Q: What does r²SCAN give for Ta2W3CN4 (I4/mmm, tetragonal)?
A: The near-Fermi-level density of states (DOS, window half-width ≈ 0.2 eV) is 0.241 states/eV per atom.

Q: What does PBEsol give for InAlPBi (R3m, rhombohedral) (-4.5% biaxial strain parallel to (0001))?
A: The near-Fermi-level density of states (DOS, window half-width ≈ 0.2 eV) is 0.088 states/eV per atom, the strain energy Es is 43.54 meV per atom and the mean in-plane stress σ∥ (positive = tensile) is -5.654 GPa.

Task: estimate the PBEsol result for Ga3AlP3Sb (P3m1, trigonal).
Answer: min. optical phonon freq. at Γ (imag. as negative) 42.87 cm⁻¹

Q: What does PBEsol give for LaCo3B4O12 (R32, rhombohedral) (+1% biaxial strain parallel to (0001)) (remark: doubtful)?
A: The orientationally averaged effective hole mass (harmonic average) is 2.149 mₑ.

Q: What does revPBE give for RuCoNi2Si8 (P2/m, monoclinic)?
A: The near-Fermi-level density of states (DOS, window half-width ≈ 0.4 eV) is 0.292 states/eV per atom.

Q: What does PET-OMat-S (machine-learned potential) give for InGaSb2 (P3m1)?
A: The single-crystal elastic constant C44 is 17.82 GPa, the Poisson's ratio (Voigt–Reuss–Hill average) is 0.273, the hardness (Vickers, empirical estimate) is 3.162 GPa, the polycrystalline longitudinal sound velocity is 3.548 km/s, the speed of sound (shear waves, polycrystal) is 1.983 km/s and the θD from the mean sound velocity is 204.1 K.

Q: What does PBEsol give for Ca3AsBr3 (Pm-3m, cubic) (in the unit cell of Ca3AsCl3)?
A: The min. optical phonon freq. at Γ (imag. as negative) is 29.91 cm⁻¹ and the Δn (ne − no) is 0.000.

Q: What does r²SCAN give for L12 PdCu3?
A: The mean atomic volume is 12.5 Å³/atom.
In the lab, PdCu3 (Pm-3m) shows a volume of 12.56 Å³/atom (diffraction).

Task: estimate the PBE result for GeHf2O6 (C2, monoclinic) (+3.6% biaxial strain parallel to (100)) (remark: doubtful).
Answer: orientationally averaged effective hole mass (harmonic average) 2.671 mₑ

Q: What does SevenNet-0 (machine-learned potential) give for Co3Sn2Te2 (R-3m, rhombohedral)?
A: The mean atomic volume is 18.7 Å³/atom.

Task: estimate the PET-OMat-S+D3(BJ) (machine-learned potential) result for In4P2AsSb (Pm).
Answer: formation enthalpy -0.10 eV atom⁻¹

Task: estimate the PBEsol result for GeSiS2Se2 (C2, monoclinic).
Answer: electron band mass 0.53 mₑ

Q: What does PBE0@PBE give for alpha-CdSO4 (-4.5% strain applied along the [001] axis)?
A: The calculated Eg^dir is 5.947 eV.

Task: estimate the revPBE result for HfN (F-43m).
Answer: near-Fermi-level density of states (DOS, window half-width ≈ 0.2 eV) 0.308 states/eV per atom

Task: estimate the PBE result for CuCo4AlSe8 (F-43m, cubic) (-1.5% strain applied along the [111] axis) (remark: doubtful: the gap is so narrow that the bands may be inverted).
Answer: electron band mass 0.99 mₑ

Q: What does r²SCAN give for KCu2TaSe4 (Ama2, orthorhombic) (+2% biaxial strain parallel to (010))?
A: The longest center-to-vertex distance in the K coordination polyhedron is 3.982 Å and the strain perpendicular to the (010) plane is -1.494 %.